Simulation summary

According to r2SCAN, the (11-20) surface of NiCoO2 (R-3m) (8.3 Å film) has a density of states within about 0.2 eV of the Fermi level of 0.410 states/eV per atom. According to PBEsol, the (10-10) surface of silver subfluoride (Ag2F) (P-3m1) (5.1 Å film) has a density of states within about 0.2 eV of the Fermi level of 0.203 states/eV per atom. At the r2SCAN level, a sheet of NbSn2S4Se2 (Cm) (2 layers) shows a density of states within about 0.2 eV of the Fermi level of 0.212 states/eV per atom. At the PBEsol level, the TiPtSi2 (100) surface (Pmn21) (5.4 Å film) shows a density of states within about 0.2 eV of the Fermi level of 0.966 states/eV per atom. According to PBEsol, the AuCu3-type ScIn3 (111) surface (Pm-3m) (10.3 Å film) (remark: doubtful) has a density of states within about 0.2 eV of the Fermi level of 0.547 states/eV per atom. According to LDA, a (11-20) film of ScB2 (about 11 Å thick) has a density of states within about 0.2 eV of the Fermi level of 0.385 states/eV per atom. According to r²SCAN+D4+SOC, the (010) surface of Ba2SrSi6 (C2/m) (6.0 Å film) has a density of states within about 0.2 eV of the Fermi level of 0.484 states/eV per atom. According to revPBE, Au (Fm-3m) has a density of states within about 0.2 eV of the Fermi level of 0.241 states/eV per atom and a mean Fermi velocity of 16.31 10⁵ m/s. According to r²SCAN+rVV10, a sheet of VSn2SSe5 (Cm) (2 layers) has a density of states within about 0.2 eV of the Fermi level of 0.276 states/eV per atom. At the r2SCAN level, FeB (Cmcm) shows a density of states within about 0.2 eV of the Fermi level of 0.523 states/eV per atom, a mean Fermi velocity of 3.798 10⁵ m/s, a spin polarisation near the Fermi level of -46.32 % and a largest spin moment on one atom of 1.867 μB. As measured, FeB (Pnma) has an ordered moment of 1.1 μB (for Fe, 4 K, magnetisation). According to r²SCAN+rVV10, the rhombohedral Ni3S2 (10-11) surface (8.1 Å film) has a density of states within about 0.2 eV of the Fermi level of 0.580 states/eV per atom. At the PBE level, the (10-10) surface of delta′-NbN (P63/mmc) (10.2 Å film) shows a density of states within about 0.2 eV of the Fermi level of 0.498 states/eV per atom.